Calculated properties

r2SCAN+rVV10 run on SnAg2Cl6 in R-3, no. 148 finished: theoretical minimum direct energy gap = 2.28 eV, theoretical SOC-corrected band gap = 2.17 eV
HSE06 run on C18H6S3 in P21 finished: theoretical minimum direct energy gap = 3.25 eV, theoretical SOC-corrected band gap = 3.25 eV
HSE06 run on InFeF3 in I4/mcm, no. 140 finished: theoretical minimum direct energy gap = 2.85 eV
HSE06 run on ordered Hf0.5Zr0.5Se2 in C2/m, no. 12 finished: theoretical minimum direct energy gap = 1.09 eV, theoretical SOC-corrected band gap = 0.75 eV, theoretical minimum direct band gap with spin-orbit coupling = 0.91 eV
HSE06 run on C8H4Br6 in C2/c, no. 15 finished: theoretical minimum direct energy gap = 4.12 eV, theoretical SOC-corrected band gap = 4.00 eV
HSE06 run on Bi2SmO4I in P4/mmm, no. 123 (remark: 4f levels left out) finished: theoretical minimum direct energy gap = 2.57 eV
r2SCAN run on Mg6Ge2Si in Immm, no. 71 finished: theoretical minimum direct energy gap = 0.69 eV
HSE06 run on La2SiO7C in P-1, no. 2 finished: theoretical minimum direct energy gap = 6.36 eV, theoretical SOC-corrected band gap = 6.32 eV
HSE06 run on Ag2(NH3)(N5)2 in P21/c finished: theoretical minimum direct energy gap = 4.92 eV, theoretical SOC-corrected band gap = 4.87 eV
r2SCAN+rVV10 run on C5H12N2O in P21/c finished: theoretical minimum direct energy gap = 5.39 eV
HSE06 run on RhPdTlF6 in P312, no. 149 finished: theoretical minimum direct energy gap = 3.19 eV
GW (G0W0 from r2SCAN) run on B1 KI finished: theoretical minimum direct energy gap = 6.57 eV, Z factor at the valence band edge = 0.82, renormalisation factor Z at the conduction-band minimum = 0.86, theoretical SOC-corrected band gap = 6.26 eV, theoretical minimum direct band gap with spin-orbit coupling = 6.26 eV; vs measured: optical gap = 5.8 eV (lowest absorption peak), band gap = 6.3 eV (direct)
HSE06 run on HfLa2N2Se2 in I4/mmm, no. 139 finished: theoretical minimum direct energy gap = 1.75 eV, theoretical SOC-corrected band gap = 1.59 eV, theoretical minimum direct band gap with spin-orbit coupling = 1.59 eV
HSE06 run on PuBi2PmO8 in C2/m, no. 12 (remark: 4f levels left out) finished: theoretical minimum direct energy gap = 2.16 eV
HSE06 run on PdSiF6 in R-3, no. 148 finished: theoretical minimum direct energy gap = 4.50 eV
HSE06 run on Al2Ga2GeO8 in C2/m, no. 12 finished: theoretical minimum direct energy gap = 5.02 eV, theoretical SOC-corrected band gap = 4.97 eV